Simulation summary

Compound, Space group, Case, Functional, Remark, Result, measured
Cu2CdSnO4, P-3m1, "+1.5% biaxial strain in the (0001) plane, other dimensions held", DFT-PBEsol, "doubtful: the average over energy may be far from the value at the Fermi level itself, and can even change the other way", electronic DOS in a window of about ±0.2 eV centered on the Fermi energy 0.445 states/eV per atom, -
zinc-blende SiGe, -, -, DFT-HSE06, -, theoretical bandgap energy 1.14 eV, "Si0.5Ge0.5 (alloy, amorphous): optical gap = 1.45 eV (film, hydrogenated a-Si,Ge:H, about 50 at.% Ge, glow discharge, Tauc plot)"
NiAs-type palladium antimonide, -, started as P63/mmc, MACE-MPA-0 (machine-learned potential), -, cell volume per atom 21.1 A^3/atom, volume = 20.10 Å³/atom (diffraction)
TiSi2O6, C2, +0.75% biaxial strain in the (001) plane, MACE-MPA-0+D3(BJ) (machine-learned potential), -, cell volume per atom 14.6 A^3/atom, -
Ruddlesden–Popper Li2SrNb2O7, Cmcm, -1.5% uniaxial strain along [010], DFT-PBEsol, -, lattice parameter a 18.05 Å; b lattice parameter 5.501 Å; c 5.602 Å; calculated density 4.768 g/cm^3; ⟨d_NN⟩ 1.997 Å; shortest Nb–neighbor distance in the first coordination shell 1.861 Å, "Li2SrNb2O7 (Cmcm): a = 18.007, b = 5.598, c = 5.592 Å (diffraction, on the paper's own axes)"
In5AlP4As2, P3m1, -, MACE-MPA-0 (machine-learned potential), -, wavenumber of the lowest-lying optical phonon at the Brillouin zone centre (negative if imaginary) 31.63 cm-1, -
TaNbCN, P4/mmm, +3% uniaxial strain along [001], DFT-r2SCAN, -, electronic DOS in a window of about ±0.2 eV centered on the Fermi energy 0.381 states/eV per atom; average Fermi velocity 8.483 10⁵ m/s; elastic strain energy 17.23 meV atom⁻¹; longitudinal stress in uniaxial tension (+) or compression (−) 16.07 GPa, -
Cu2HgSnSe4, I-4, -1% biaxial strain in the (001) plane, DFT-r2SCAN, -, theoretical bandgap energy 0.00 eV, "unstrained Cu2HgSnSe4 (tetragonal, I-42m): band gap = 0.17 eV"
Pt2Fe3, Immm, -, LDA (VWN), -, density of states at the Fermi level 0.959 states/eV per atom; degree of spin polarisation around E_F -52.23 %; maximum local spin moment 2.806 μB, -
Ti2SSe3, P3m1, -, DFT (LDA), -, electronic DOS in a window of about ±0.2 eV centered on the Fermi energy 0.305 states/eV per atom, -
HfZrCN, P4/mmm, at 4.5 GPa, DFT-r2SCAN, -, wavenumber of the lowest-lying optical phonon at the Brillouin zone centre (negative if imaginary) 189.4 cm-1, -
Au3Ag3Sn2, Pm, +3% shear strain between [001] and [010], PET-OMat-S (machine-learned potential), -, elastic strain energy 0.211 meV atom⁻¹; shear stress 0.140 GPa, -
VTi2MoSi8, P4/mmm, -, DFT (LDA), -, electronic DOS in a window of about ±0.4 eV centered on the Fermi energy 0.433 states/eV per atom, -
HfZr3N4, R-3m, -, PET-OMat-S (machine-learned potential), -, enthalpy of formation -1.82 eV per atom, -
CrNbN2, P-6m2, spins ferromagnetic, DFT-PBEsol, -, enthalpy of formation -0.89 eV per atom, -
hcp scandium, -, +0.75% biaxial strain in the (10-10) plane, DFT-r2SCAN, without LO-TO splitting, maximum zone-center phonon frequency (no LO-TO splitting) 230 cm-1, unstrained Sc (P63/mmc): highest zone-centre phonon = 230.5 cm⁻¹ (inelastic neutron scattering)